Computed values

Formula, Space group, observed, Functional, Result
spinel MnFe2O4, Fd-3m, "a = 8.56 Å (H1_1 (spinel type), diffraction)", optB88-vdW, unit cell dimension a 8.417 Å
lanthanum copper oxyselenide, P4/nmm, "a = 4.067, c = 8.797 Å (powder, X-ray diffraction)", revPBE, unit cell dimension a 4.103 Å; unit-cell parameter c 8.958 Å
boron subphosphide, R3̄m, "a = 5.989, c = 11.859 Å (powder X-ray diffraction)", revPBE+D3, unit cell dimension a 5.938 Å; unit-cell parameter c 11.703 Å
γ-Ag2WO4, Fd-3m, a = 9.335 Å (powder X-ray diffraction), DFT-PBEsol, unit cell dimension a 9.274 Å
EuCdGeSe4, Ama2, "a = 10.752, b = 10.627, c = 6.674 Å (293 K, X-ray diffraction, on the paper's own axes)", DFT-PBE, unit cell dimension a 10.826 Å; b-axis lattice constant 10.715 Å; unit-cell parameter c 6.749 Å
lead tetraborate, Pmn2₁, "a = 10.86, b = 4.463, c = 4.251 Å (293 K, diffraction, on the paper's own axes)", PBE+D3, unit cell dimension a 10.883 Å; b-axis lattice constant 4.473 Å; unit-cell parameter c 4.264 Å
Ba2CoWO6, Fm-3m, a = 8.108 Å (diffraction), PBE+D3, unit cell dimension a 8.095 Å
rock-salt europium(II) telluride, Fm3̄m, a = 6.603 Å (NaCl type), HSEsol, unit cell dimension a 6.542 Å